1. SrCoO2F (P21): r2SCAN+U magnetization M 0.0 μ_B/atom
2. VCaNaO4 (Cmcm): r²SCAN cell volume per atom 14 Å3/atom [measured: volume 13.80 Å³/atom (diffraction)]
3. MgSeO3 (Pnma): r2SCAN+rVV10 density 4.48 g/cm3, E_coh 4.43 eV per atom
4. anti-Ruddlesden-Popper Ba4Sb2O (I4/mmm): r²SCAN magnetization M 0.0 μ_B/atom
5. FeO2 (Pbcn): r²SCAN formation energy from the elements -1.4 eV per atom
6. Sc2O3 (R-3): r²SCAN cell volume per atom 12 Å3/atom [measured: Sc2O3 (Ia-3): volume 11.89 Å³/atom (296 K, diffraction)]
7. YLaH4 (P4/mmm): the RPA on formation and cohesion (on r2SCAN's orbitals) compound formation energy from RPA total energies -0.70 eV per atom
8. Ag3B2 (P-1): r²SCAN formation energy from the elements 0.1 eV per atom